Crystal & Symmetry & System & Method & Remark & Calculated band gap [eV] & experiment \\
\hline
rhombohedral Ga4AlBN6 & No. 146 & at 4 GPa & DD-PBE0+SOC & - & 4.50 & - \\
trigonal Al3PAsSb & No. 156 & - & WC & - & 0.47 & - \\
rhombohedral Rb2SnTeO6 & No. 146 & - & PBEsol & - & 2.51 & - \\
tetragonal Zr3ScV4Ge4 & No. 107 & - & r2SCAN & - & 0.00 & - \\
hexagonal LaAuZn & No. 187 & - & TM & - & 0.00 & - \\
monoclinic Hf2Pt2ZnHg & No. 12 & - & optB86b-vdW & - & 0.00 & - \\
orthorhombic InSnSb2 & No. 65 & on the lattice of AuSnSb2 & HISS & - & 0.00 & - \\
tetragonal Nb4Mo & No. 87 & -0.5% biaxial strain in the (001) plane & HSEsol & - & 0.00 & - \\
tetragonal LaRh2Li4 & No. 139 & - & r2SCAN & - & 0.00 & - \\
post-perovskite magnesium metagermanate & No. 63 & - & HSE06 & - & 4.80 & MgGeO3 (Pbca): optical gap = 5.68 eV (polycrystal, 295 K, diffuse reflectance) \\
monoclinic Hg2Zn2Se3S & No. 5 & - & r2SCAN+D3(BJ)-ATM & - & 0.57 & - \\
tetragonal Y3Ni2Ag & No. 123 & - & SCAN & - & 0.00 & - \\
orthorhombic Rb2Au2SeTe & No. 38 & - & r2SCANh+SOC & - & 2.54 & - \\
tetragonal CaCdF4 & No. 123 & 1 + 1 superlattice & HISS & - & 7.52 & - \\
K3Bi3Te2SSe3 & Cm & - & DD-r2SCANH & - & 1.92 & - \\
orthorhombic Rb2TaNbS6 & No. 44 & - & r2SCAN & doubtful: the cells may differ in a second way, such as a distortion that only some of them made, so their differences needn't come from the stated change & 1.67 & - \\
hexagonal AgAuAl2O4 & No. 187 & at 2.5 GPa & sX-LDA & - & 1.62 & - \\
cubic TiIrHgAl & No. 216 & - & LDA & - & 0.00 & - \\
cubic Ca3GaO & No. 221 & - & vdW-DF3-opt1 & - & 0.00 & - \\
orthorhombic Ti6Nb2VZn3 & No. 65 & - & r2SCAN+SOC & - & 0.00 & - \\
orthorhombic Sr2Pd2FeRuGe4 & No. 21 & - & optB86b-vdW & - & 0.00 & - \\
Ag2CdVTe4 & I-42m & -1% uniaxial strain along [001] & HISS & doubtful: it relaxed to a cell whose proportions differ from the given one's by over 8% & 0.00 & - \\
monoclinic Ba2Ag2Cd2S5 & No. 12 & - & r2SCAN & - & 1.62 & - \\
tetragonal MnCuSe2 & No. 115 & - & HSE06 & - & 0.00 & - \\
rhombohedral Cs3Rb2AgSb2 & No. 166 & - & evGW@r2SCAN & - & 2.18 & - \\
B-type scandium(III) oxide & - & +0.75% uniaxial strain along [001] & rMS-RPBEl & - & 3.92 & unstrained Sc2O3 (Ia-3): band gap = 5.9 eV (single crystal) \\
rhombohedral HgCd3SeTe3 & No. 160 & - & PBEsol & - & 0.00 & - \\
Mn2CoGe & F-43m & +0.75% uniaxial strain along [001] & PBEsol & doubtful & 0.00 & - \\
InGa2P3 & I-4m2 & +3% biaxial strain in the (001) plane & HSE06 & - & 1.72 & - \\
monoclinic Zn2SnTe3Se & No. 8 & - & HISS+SOC & - & 0.74 & - \\
orthorhombic TaNb3Mo4 & No. 47 & - & LDA (VWN) & - & 0.00 & - \\
Ruddlesden-Popper barium orthostannate & - & +4.5% uniaxial strain along [100] & HSE06 & - & 4.17 & - \\